{"compound": "tetragonal Mg2AgGaSe4", "space_group": "I-42m", "method": "GGA-PBEsol", "average high-frequency dielectric constant": 6.529, "mean long-wavelength refractive index": 2.555}
{"compound": "tetragonal HfPdCuSi2 (100)", "space_group": "I-4m2", "system": "3.8 Å thick", "method": "v2-sregTM", "vacuum work function [eV]": 4.34}
{"compound": "V2Al3", "system": "thin film exposing the (100) face, parent-cubic {310} orientation, with a thickness of about 9 Å", "method": "GGA-PBEsol", "vacuum work function [eV]": 3.98}
{"compound": "monoclinic Sc6Se5S (010)", "space_group": "C2/m", "system": "5.7 Å thick", "method": "HSE", "computed bandgap energy [eV]": 0.00}
{"compound": "trigonal Ga6PSb5", "space_group": "P3m1", "system": "neutral vacancy on the Sb sublattice (site 2 of 5), 36-atom supercell, referenced to the pure elements", "method": "SCAN+rVV10", "remark": "doubtful: it includes the strain energy of another functional's geometry", "E_form [eV]": 2.90}
{"compound": "orthorhombic WPt2", "space_group": "Immm", "method": "r2SCAN+SOC", "D(E) averaged from about 0.4 eV below to about 0.4 eV above E_F [states/eV per atom]": 0.495}
{"compound": "Sr2IrAuIn4", "space_group": "Amm2", "system": "neutral In-on-Au antisite, 32-atom cell, from the pure elements", "method": "vdW-DF3-opt2", "remark": "doubtful: it includes the strain energy of another functional's geometry", "E_form [eV]": 0.85}
{"compound": "RbNaPb2As2", "space_group": "P3m1", "system": "(11-20) surface, 10.7 Å film", "method": "r²SCAN", "EA [eV]": 2.99}
{"compound": "monoclinic CaAlGeO4F", "space_group": "C2/c", "method": "GGA-PBEsol", "polycrystalline shear wave velocity [km s⁻¹]": 3.836, "Debye temperature (elastic) [K]": 565.1}
{"compound": "tetragonal RbNaSe (100)", "space_group": "P4/nmm", "system": "4.8 Å thick", "method": "HSE", "computed bandgap energy [eV]": 2.16}
{"compound": "tetragonal Mg2RhAu (110)", "space_group": "P4/mmm", "system": "9.1 Å thick", "method": "MS-B86bl", "vacuum work function [eV]": 4.24}
{"compound": "zircon-type lutetium vanadate", "space_group": "I41/amd", "system": "Cd substituting for Lu, 1 of 8 replaced", "method": "r²SCAN", "computed max. energy gap near E_F [eV]": 3.309, "computed HOMO-LUMO gap [eV]": 0.000, "measured": "undoped LuVO4 (I41/amd): band gap = 3.79 eV (normal-incidence reflectance maximum)"}
{"compound": "BaCuSi", "space_group": "P-6m2", "method": "optB88-vdW", "D(E) averaged from about 0.4 eV below to about 0.4 eV above E_F [states/eV per atom]": 0.741}
{"compound": "monoclinic Pt2Cu3", "space_group": "C2/m", "method": "r²SCAN", "unit cell dimension a [Å]": 8.264, "b lattice parameter [Å]": 3.789, "length of lattice vector c [Å]": 5.856}
{"compound": "Y2NiZn7", "space_group": "P-4m2", "method": "LDA", "D(E) averaged from about 0.4 eV below to about 0.4 eV above E_F [states/eV per atom]": 0.603}
{"compound": "tetragonal In4As3Sb", "space_group": "I-42m", "system": "neutral vacancy on the Sb sublattice, 32-atom supercell, referenced to the pure elements", "method": "WC", "remark": "doubtful: it includes the strain energy of another functional's geometry", "E_form [eV]": 2.34}